Formula, Space group, Case, Functional, Mean atomic volume [A^3/atom], expt.
C3H5N9, P-1, +1% biaxial strain in the (001) plane, rVV10, 9.8, "unstrained C3H5N9 (P-1): volume 9.92 Å³/atom (150 K, diffraction)"